rock-salt SrTe (Fm-3m) was studied in HSE06+D3, where its elastic constant C33 equals 99.8 GPa, its elastic constant C44 equals 15.8 GPa and its elastic constant C66 equals 15.8 GPa.
Sr2CuO2Cl2 (I4/mmm) (on the r2SCAN+rVV10 structure) was studied in DFT-HSE06 (remark: on the structure from r²SCAN+rVV10), where its electronic permittivity equals 3.78. In experiments on Sr2CuO2Cl2 (I4/mmm), the electronic permittivity is 3.8 (quoted experimental value).
Within optB88-vdW, rhombohedral Bi2Se3 (R-3m) is found to have a bulk modulus of 34 GPa. Experiment gives it a bulk modulus of 53 GPa (rhombohedral tetradymite, 300 K, high-pressure powder XRD).
Within DFT-PBE, hexagonal Na3Sb (P6_3/mmc, #194) is found to have a volume of 29.8 Å³/atom. As measured, it has a volume of 29.48 Å³/atom (diffraction).